First-principles data

We ran DFT (PBE) on WMo2S4Se2 (P3m1) ([1-100] axis strained uniaxially by +2.25%) and found that its me* is 0.61 m_e.
When AgGaOTe (R3m) (at 2 GPa) is calculated with rSCAN (remark: doubtful), the average band velocity magnitude at EF is 6.614 10⁵ m/s.
We ran PET-OMat-S (machine-learned potential) on CuY2SnS6 (P-6m2) and found that its E_form is -1.02 eV per atom.
We ran MACE-MPA-0 (machine-learned potential) on B2 YRh and found that its bulk elastic modulus is 108 GPa.
When zirconium(IV) iodide (ZrI4) (P2/c) is calculated with PBE+D3(BJ), the calculated minimum vertical band gap is 1.794 eV.
When L10 FeNi is calculated with DFT-LDA, the density of states N(E) averaged over approximately EF ± 0.2 eV is 0.742 states/eV per atom, the average band velocity magnitude at EF is 3.947 10⁵ m/s, the DOS spin polarization near EF is -13.87 % and the largest local magnetic moment (spin contribution) is 2.393 μ_B. In experiments on FeNi (alloy, Fm-3m), the ordered moment is 2.6 μB (for Fe, neutron diffuse scattering).
We ran MS2 on CuSb2Au (Cmmm) (remark: doubtful) and found that its average band velocity magnitude at EF is 12.00 10⁵ m/s.
We ran GFN1-xTB (tight binding) on SbB5N6 (R32) and found that its volume per atom is 10.2 Å³ per atom.
When Ge2Si (C2/m) is calculated with PET-MAD-S 1.6 (machine-learned potential), the volume per atom is 21.9 Å³ per atom.
When Cu3Co (P4/mmm) is calculated with vdW-DF-C09, the density of states N(E) averaged over approximately EF ± 0.2 eV is 0.872 states/eV per atom, the average band velocity magnitude at EF is 2.963 10⁵ m/s, the DOS spin polarization near EF is -62.87 % and the largest local magnetic moment (spin contribution) is 1.334 μ_B.
We ran GW (G0W0 from PBEsol) on Al3As2Sb (Imm2) and found that its calculated band gap is 1.63 eV.
When B3AlIn2N6 (P31m) is calculated with DFT (PBEsol), the calculated minimum vertical band gap is 1.964 eV.
We ran GLLB-SC on Cd3ZnTe2Se2 (Cmm2) (+1.5% uniaxial strain along [010]) and found that its me* is 0.10 m_e.
We ran DFT (PBEsol) on GeZrO3 (Amm2) (remark: without LO-TO splitting) and found that its maximum zone-center phonon frequency (no LO-TO splitting) is 621 cm⁻¹.
We ran MACE-MPA-0 (machine-learned potential) on Mg2SnTiO6 (P4/mmm) (remark: without LO-TO splitting) and found that its maximum zone-center phonon frequency (no LO-TO splitting) is 843 cm⁻¹.
We ran DFT (PBE) on Ga2Al3 (C2/m) (-3.6% biaxial strain in the (001) plane) and found that its calculated band gap is 0.00 eV.